Simulation summary

Formula & Symmetry & Case & Functional & Remark & Result & expt. \\
\hline
B₂PSb & R3m & - & r2SCAN & - & computed VBM–CBM gap 0.52 eV & - \\
Sn₂Ni₅Pd & Pmm2 & shear strain of +4.5% between the [100] and [010] directions & rev-vdW-DF2 & - & computed VBM–CBM gap 0.00 eV & - \\
TiMnCu₂S₄ & I4̄2m & - & PBE & not the ground state; doubtful & directionally averaged hole effective mass (harmonic mean) 0.784 mₑ & - \\
KYSn2O6 & Amm2 & at 7.5 GPa & PBEsol & - & directionally averaged hole effective mass (harmonic mean) 1.520 mₑ & - \\
manganese(II) selenate (MnSeO₄) & Cmcm & moments aligned ferromagnetically & MS2 & - & highest spin moment of any atom 4.499 μ_B & MnSeO4 (α, NiSO4 type, Cmcm): ordered moment = 4.76 μB (for Mn, 5 K, neutron diffraction) \\
ideal β-cristobalite silicon(IV) oxide & - & +1.2% axial strain in the [001] direction & HSE06@PBE & - & computed VBM–CBM gap 7.20 eV & unstrained SiO2 (amorphous, fused silica): band gap = 9.0 eV (298 K) \\
NiTiGeSi & Pmn2₁ & - & PBEsol & - & density of states within about 0.2 eV of the Fermi energy 0.331 states/eV per atom & - \\
PdHgSi₂ & Cmcm & - & PBE & - & density 8.410 g/cc; average nearest-neighbor distance ⟨dNN⟩ 2.568 angstrom; cell length a 4.004 angstrom; cell length b 19.36 angstrom; c-axis length 3.700 angstrom; ⟨d⟩ from the Hg site to its 10 NNs 3.065 angstrom & - \\
rhombohedral elemental antimony & R3̄m & - & PBEsol & - & average volume per atom 29.8 Å³/atom & volume = 30.20 Å³/atom (diffraction) \\
TiO2 & Fm-3m & on the lattice of ZrO2 & PBEsol & - & me* 0.88 mₑ & unstrained TiO2 (anatase, I41/amd): electron mass = 1 m_e (smallest effective mass, slightly oxygen-deficient) \\
In₃P₂As & Imm2 & - & PBEsol0 & - & computed smallest direct gap 1.519 eV & - \\
AlBN2 & Pmma & - & r²SCAN+rVV10 & doubtful: it includes the strain energy of another functional's geometry & ΔEf -1.00 eV per atom & - \\